Calculated properties

PBEsol gives Cd1 Pb1 Te2 in Pmc21 a formation energy of -0.2 eV per atom. PBEsol predicts that hafnium indium carbide in R3m has a formation energy of -0.7 eV per atom. HSE06 predicts that Be3 Mg1 Se4 in P-43m (remark: doubtful: it includes the strain energy of another functional's geometry) has a formation energy of -1.0 eV per atom. r2SCAN+rVV10 predicts that Au1 In4 Ni3 in Im-3m has a formation energy of -0.1 eV per atom. PBEsol predicts that Lu3As2Bi in P-3m1 has a formation energy of -1.2 eV per atom. BEEF-vdW gives Hf2 Mo1 Ni2 V1 Zr2 in I4mm (remark: doubtful) a formation energy of -0.2 eV per atom. r2SCAN gives WNb3Se4Te4 in P3m1 (remark: doubtful: it includes the strain energy of another functional's geometry) a formation energy of -0.6 eV per atom. HSE06+D3(BJ) predicts that Pt1 Sn1 Te6 Zr1 in Cm has a formation energy of -0.5 eV per atom. MS1 gives WC-type hafnium monosulfide a formation energy of -1.5 eV per atom. r2SCAN predicts that In1 La1 Ni2 in R-3m has a formation energy of -0.4 eV per atom. LDA predicts that Cd7 Mg1 S8 in P3m1 (remark: doubtful: it includes the strain energy of another functional's geometry) has a formation energy of -0.8 eV per atom. r2SCAN predicts that CuGeAs2 in I-42d has a formation energy of 0.0 eV per atom. r2SCAN+SOC predicts that Al1 Ti1 Y1 in P4/nmm has a formation energy of -0.3 eV per atom. r2SCAN+SOC predicts that MgMo2Pt3 in P4/mmm has a formation energy of -0.4 eV per atom. r2SCAN gives ZrSn2CuN in P4/mmm a formation energy of 0.1 eV per atom. PBEsol predicts that Nb1 Se6 Ta2 W1 in R3 has a formation energy of -0.5 eV per atom. r2SCAN predicts that ZnPd2In in Fm-3m has a formation energy of -0.6 eV per atom. LDA predicts that Ga4N3P in P3m1 has a formation energy of -0.5 eV per atom. LDA predicts that Ir10 Mo1 Ta1 in C2/m (remark: doubtful: it includes the strain energy of another functional's geometry) has a formation energy of -0.3 eV per atom. r2SCAN+D4 predicts that Ba6Te2S3Se in C2 (remark: doubtful: it includes the strain energy of another functional's geometry) has a formation energy of -2.3 eV per atom. Measurements on HgSe (F-43m) find a formation enthalpy of -46 kJ/mol (298 K, thermochemical tables). AM05 predicts that HgSe in P42/mnm has a formation energy of -0.2 eV per atom. HSE06 gives Ag1 Cu1 Ge1 Hg1 Te4 in I-4 a formation energy of -0.2 eV per atom. optPBE-vdW predicts that Ag1 Pt1 Y2 in Fm-3m has a formation energy of -0.8 eV per atom. PET-MAD-S 1.6 (machine-learned potential) predicts that SrSnF6 in P312 has a formation energy of -3.3 eV per atom. In experiments on CuSeO3 (phase not stated), the formation enthalpy is -386.9 kJ/mol (single crystal, 298.15 K, solution calorimetry). r2SCAN+D3(BJ) predicts that copper selenite in P-1 (remark: not the ground state) has a formation energy of -0.7 eV per atom. PBEsol gives Ga3 Mn1 Ru4 in R-3m (remark: not the ground state) a formation energy of -0.3 eV per atom. PET-MAD-S 1.6 (machine-learned potential) gives TiV2Mo9 in Immm a formation energy of -0.1 eV per atom. PET-OMat-S (machine-learned potential) predicts that ErAl2 in P6/mmm has a formation energy of -0.5 eV per atom. LDA gives Y2 Zn1 in P4/mmm a formation energy of -0.2 eV per atom. Measurements on LaFeO3 (Pnma) find a formation enthalpy of -1351 kJ/mol (compiled experimental thermochemistry). PBEsol gives rhombohedral lanthanum ferrite (remark: doubtful) a formation energy of -2.5 eV per atom. PET-OMat-S (machine-learned potential) gives Al2 As1 Ga1 N2 in I-4m2 a formation energy of -0.5 eV per atom. r2SCAN+SOC predicts that Cu1 Ru1 Ta1 in I4mm has a formation energy of -0.2 eV per atom.